Computed values

At the PBEsol level, CoNiTe2O2 in P4mm (+2.4% biaxial strain in the (001) plane, other dimensions held) shows a density of states within about 0.2 eV of the Fermi energy of 0.699 states/eV per atom, a spin polarisation near the Fermi level of 2.00 %, a max. atomic spin moment ms of 0.540 Bohr magnetons and a ⟨σ∥⟩ (tension positive) of 6.113 GPa.
At the optB88-vdW level, ZnSn2 in No. 225 (remark: without LO-TO splitting) shows a highest-frequency Γ mode without LO–TO splitting of 109 1/cm.
At the PBEsol on HSE06 bands + spin-orbit coupling level, wurtzite ZnS in P63mc (-1.5% uniaxial strain along [1-100]) shows a mean mobility of electrons over crystal directions at 300 K of 442.0 cm² V⁻¹ s⁻¹, a μe along the stress axis at 300 K of 423.6 cm² V⁻¹ s⁻¹, a μn (⊥ stress, avg., 300 K) of 451.2 cm² V⁻¹ s⁻¹, a directionally averaged hole mobility at 300 K of 53.02 cm² V⁻¹ s⁻¹, a μp (∥ stress, 300 K) of 95.09 cm² V⁻¹ s⁻¹ and a 300 K mobility of holes averaged over directions perpendicular to the stress of 31.98 cm² V⁻¹ s⁻¹. As measured, unstrained ZnS (zincblende, F-43m) has an electron mobility of 0.014 m²/(V s) (293 K). As measured, unstrained ZnS (β, zincblende, F-43m) has a hole mobility of 10 cm²/(V s).
According to BLYP+D3(BJ), Cs2Na2HgP2 in R-3m (remark: doubtful) has a mean electronic dielectric constant ε∞ of 5.567 and an isotropically averaged refractive index n(λ → ∞) of 2.360.
At the r²SCAN level, Cs3RbC4N4 in No. 42 shows a formation energy from the elements of -0.41 eV atom⁻¹.
At the r²SCAN level, MoCo4Al3 in P4/mmm shows a net spin moment of 0.39 μ_B/atom.
At the HSE06 level, Y2Rh4AlGa3 in No. 38 shows a computed bandgap of 0.00 eV.
At the r²SCAN level, NbRuIr2 in No. 123 shows a ρλ perpendicular to the c-axis of 8.500 10⁻¹⁶ Ω m² and a c-axis resistivity–mean free path product of 7.166 10⁻¹⁶ Ω m².
According to rVV10, TiBr2Cl in No. 1 (remark: without LO-TO splitting) has a highest-frequency Γ mode without LO–TO splitting of 322 1/cm.
At the rVV10 level, W3MoS4Te4 in No. 156 ((0001) plane strained biaxially by -1%) (remark: without LO-TO splitting) shows a highest-frequency Γ mode without LO–TO splitting of 396 1/cm.
At the optB88-vdW level, CaBr2 in No. 225 (remark: doubtful: it includes the strain energy of another functional's geometry) shows a formation energy from the elements of -2.35 eV atom⁻¹. Measurements on CaBr2 (Pnnm) find a formation enthalpy of -682.8 kJ/mol.
At the PBEsol level, ScPt2Zn in I4/mmm (-0.75% uniaxial strain along [100]) shows a density of states within about 0.2 eV of the Fermi energy of 0.288 states/eV per atom, an avg. Fermi velocity vF of 7.443 10⁵ m/s, an energy difference ΔE with respect to the unstrained lattice of 0.393 meV per atom and a σ_uniaxial (tensile > 0) of -1.000 GPa.
At the PBEsol+D3(BJ) level, BaS3 in No. 41 ([010] axis strained uniaxially by +2.4%) shows a computed minimum vertical band gap of 0.968 eV. Experiment gives BaS3 (P-421m) an optical gap of 2.6 eV (give or take 0.1, at room temperature, from a Tauc plot of transmittance, on a polycrystalline film).
At the r²SCAN level, La2Rh2AlSi in P4mm shows a density of states within about 0.2 eV of the Fermi energy of 0.449 states/eV per atom.
At the B1WC level, Rb2NaRhF6 in No. 225 shows a computed bandgap of 4.04 eV.
At the r²SCAN+D3(BJ)-ATM level, Hf2SnS4Se2 in No. 164 shows a lowest zone-center optical phonon frequency (negative if imaginary) of 16.31 1/cm, a mean electronic dielectric constant ε∞ of 7.535 and an isotropically averaged refractive index n(λ → ∞) of 2.745.
At the HSE06 level, In3AlSbAs3 in No. 38 shows a volume of 28.6 A^3/atom.
According to PBEsol, ferroelectric LiNbO3 in R3c (-1% biaxial strain in the (0001) plane) (remark: without LO-TO splitting) has a highest-frequency Γ mode without LO–TO splitting of 881 1/cm. Experiment gives unstrained LiNbO3 (R-3) a highest zone-centre phonon of 738 cm⁻¹ (powder, Raman scattering).
According to vdW-DF3-opt2, HfMoGe in No. 62 ([010] axis strained uniaxially by +1.5%) has a computed bandgap of 0.00 eV.
At the rev-vdW-DF2 level, Ta2NbW5 in No. 115 shows a formation energy from the elements of -0.08 eV atom⁻¹.
According to AM05, Cd5HgZn2Se8 in No. 156 (remark: doubtful: the gap is so narrow that the bands may be inverted) has an electron effective mass m* of 0.04 mₑ.
According to r²SCAN, RuIr in P4/nmm (on the lattice of RuNi) has a ρλ perpendicular to the c-axis of 3.466 10⁻¹⁶ Ω m² and a c-axis resistivity–mean free path product of 4.666 10⁻¹⁶ Ω m².
At the r²SCAN level, Ba2MgCdAu4Zn4 in No. 12 shows a volume of 22.6 A^3/atom.
At the r²SCAN level, CuCNS in P63mc (+0.5% biaxial strain in the (10-10) plane) shows an energy difference ΔE with respect to the unstrained lattice of 0.356 meV per atom and a ⟨σ∥⟩ (tension positive) of 0.671 GPa.
At the r²SCAN level, CsSiS3 in No. 2 (uniaxial [100] strain of +1.5%, laterally clamped) shows an energy difference ΔE with respect to the unstrained lattice of 1.834 meV per atom and a σ_uniaxial (tensile > 0) of 1.365 GPa.
At the PET-MAD-S 1.6 (machine-learned potential) level, KBiTe2 in R3m shows a formation energy from the elements of -0.74 eV atom⁻¹.
At the LAK level, ZnHfN2 in No. 122 shows a computed bandgap of 2.81 eV.
According to TASK, InGa3Al2N6 in No. 25 has a harmonic average of the effective mass of holes over crystal directions of 0.710 mₑ.
At the HSE06 level, In2GaAsSb2 in P3m1 (-0.75% biaxial strain in the (0001) plane) shows a computed bandgap of 0.00 eV.
At the DD-r²SCANH level, ScSeCl in No. 216 shows a computed bandgap of 2.49 eV.
According to HISS+SOC, Na2CaHfTe4 in No. 10 ((001) plane strained biaxially by -2.4%) has a computed bandgap of 0.69 eV.
At the LDA (VWN) level, PdAu2In in I-4m2 (remark: doubtful: it includes the strain energy of another functional's geometry) shows a total-energy difference E − E_P4/mmm of 10.62 meV per atom.